Formula & Space group & System & Functional & Remark & Result & experiment \\
\hline
cubic SrTiO3 & Pm-3m & Nb substituting for Ti, 1 in 8 & DFT-PBE & - & cell length a 3.957 Å; doped-site bond distance d$_{avg}$, averaged over the 6 nearest neighbours 1.983 Å; change in cell volume per atom 1.250 % & - \\
bismuth antimonide(11$\bar{2}$0) & R3m, rhombohedral & 6.7 Å thick film & LAK & doubtful: it includes the strain energy of another functional's geometry & surface formation energy 0.34 J/m² & - \\
ordered Mg$_{0.8}$Zn$_{0.2}$O(100) & C2/m, monoclinic & 8.6 Å thick film & r²SCAN+rVV10 & doubtful: it includes the strain energy of another functional's geometry & surface formation energy 3.47 J/m² & - \\
CGe$_{4}$Si$_{3}$ & P3m1, trigonal & Ga substituting for Ge (Ga$_\text{Ge}$) (site 3 of 4), site fraction 1/16 & AM05 & - & near-Fermi-level density of states (DOS, window half-width ≈ 0.4 eV) 0.125 states/eV per atom & - \\
WTiSiGe & Pmm2 & Mo substituting for W, 1 in 8 & DFT-r2SCAN & - & substitution energy E$_{sub}$ -0.49 eV & - \\
In3Ga2AlN6 & Cm & neutral N vacancy (next to 1 Al, 2 Ga and 1 In), 36-atom cell & DFT-PBE & doubtful & total spin magnetic moment of the cell 0.299 μB; largest atomic spin magnetic moment 0.034 μB & - \\
ordered PdGe$_{0.5}$Si$_{0.5}$(110) & P4/mmm, tetragonal & 8.6 Å thick film & DFT-PBE & - & mean NN distance 2.550 Å; slab thickness between the outermost nuclei 6.641 Å; shortest nearest-neighbor distance 2.474 Å & - \\
ordered Ta$_{0.75}$Nb$_{0.25}$P & C2, monoclinic & - & DFT-r2SCAN & - & mass per unit volume 9.982 g/cm³; mean NN distance 2.529 Å; cell length a 4.705 Å; b lattice parameter 11.41 Å; c-axis lattice parameter 4.706 Å; ∠(a, c) of the conventional cell 90.08 deg & - \\
Mn2Fe3 & Fmmm & (001) surface, 9.9 Å film & RPBE & doubtful: it includes the strain energy of another functional's geometry & surface formation energy 2.61 J/m² & - \\
AuCuSn2 & Pnnm & - & DFT-PBEsol & - & volume 20.5 A^3/atom & - \\
fcc copper(001) & - & 14.3 Å thick film & DFT-PBEsol & - & surface formation energy 1.76 J/m² & Cu (fcc, Fm-3m): mean surface energy = 1.7 J/m² \\
MoNbS$_{8}$W$_{2}$ & P3m1, trigonal & neutral Mo-on-W antisite (Mo$_\text{W}$) (site 1 of 2), 36-site supercell & rVV10 & doubtful & near-Fermi-level density of states (DOS, window half-width ≈ 0.4 eV) 0.188 states/eV per atom & - \\
GeS$_{2}$Sb$_{2}$Te$_{2}$ & R3m, rhombohedral & sheet, 2-layer slab & rev-vdW-DF2 & doubtful & vacuum work function 6.32 eV & - \\
manganese phosphide(100) & Pnma, orthorhombic & 7.7 Å thick film & DFT-PBEsol & - & surface formation energy 2.93 J/m² & - \\
CdNiO$_{2}$(11$\bar{2}$0) & P3m1, trigonal & 8.1 Å thick film & PET-OMat-S (machine-learned potential) & - & surface formation energy 0.62 J/m² & - \\
K$_{2}$NbO$_{6}$Ta & Fm$\bar{3}$m, cubic & - & DFT-PBEsol & - & volume 12.7 A^3/atom & - \\
calcium carbide-I & - & - & HSE06@PBE & - & calculated minimum direct band gap 3.766 eV & - \\
S$_{4}$TaZr & P2/m, monoclinic & neutral S vacancy defect (v$_\text{S}$) (next to 1 Ta and 2 Zr), supercell size: 24 atoms, reference: pure elements & r²SCAN+D3(BJ) & - & defect formation energy 3.65 eV & - \\
MoW$_{6}$(110) & C2/m, monoclinic & 4.3 Å thick film & DFT-r2SCAN & doubtful: it includes the strain energy of another functional's geometry & surface formation energy 3.57 J/m² & - \\
ordered In$_{0.25}$Ga$_{0.75}$Se & P3m1, trigonal & neutral In vacancy defect (v$_\text{In}$), 32-site supercell & PBE+D3(BJ) & doubtful: the moment doesn't fit the electron count, so bands are partly filled on this k-mesh & total spin magnetic moment of the cell 0.778 μB; largest atomic spin magnetic moment 0.163 μB & - \\
CaBe2Ge2 & P4/nmm & (100) surface, 3.9 Å film & WC & - & surface formation energy 1.22 J/m² & - \\
alpha-Si3N4 & P31c & Ce substituting for Si (site 2 of 2), 1 in 12 & rev-vdW-DF2 & - & calculated widest band gap in the vicinity of the Fermi level 1.087 eV; calculated ε(lowest unoccupied) − ε(highest occupied) 1.087 eV & undoped Si3N4 (P31c): optical gap = 5.6 eV (powder, diffuse reflectance edge) \\
BiSb3Se6 & - & neutral Bi-on-Sb antisite (site 1 of 3) in a sheet, 20-atom cell & DFT-PBE & - & electron affinity χ 4.83 eV & - \\
CoGe$_{4}$Ni$_{6}$PdSi$_{4}$ & Cm, monoclinic & - & DFT-PBE & - & calculated energy band gap 0.00 eV & - \\
Bi$_{5}$SbSeTe$_{8}$ & - & sheet & DFT-r2SCAN & doubtful & ionisation energy 5.55 eV & - \\
C$_{2}$HgPbTi$_{4}$ & P$\bar{6}$m2, hexagonal & neutral Ti vacancy defect (v$_\text{Ti}$) (site 2 of 2), 32-site supercell & optB88-vdW & - & near-Fermi-level density of states (DOS, window half-width ≈ 0.4 eV) 0.535 states/eV per atom & - \\
InGaSb2 & P3m1 & (11-20) surface, 4.5 Å film & DFT-PBE & - & ionisation energy 4.85 eV & - \\
Ga$_{4}$SSe$_{2}$Te & P3m1, trigonal & I substituting for S (I$_\text{S}$), site fraction 1/4 & revPBE+D3 & doubtful: it includes the strain energy of another functional's geometry & substitution energy E$_{sub}$ 0.99 eV & - \\
MgCdHg3S5 & Imm2 & - & DFT-r2SCAN & - & calculated minimum direct band gap 0.736 eV & - \\
ordered Hf$_{0.5}$Ti$_{0.5}$Si(010) & Pmc2$_{1}$, orthorhombic & 10.3 Å thick film & DFT (LDA) & - & vacuum work function 3.87 eV & - \\
Ni$_{2}$Sc$_{2}$Sn(100) & P4/mbm, tetragonal & 10.7 Å thick film & DFT-r2SCAN & - & vacuum work function 3.21 eV & - \\
Y3Sc3FeP2 & Amm2 & - & LAK & - & near-Fermi-level density of states (DOS, window half-width ≈ 0.4 eV) 0.891 states/eV per atom & - \\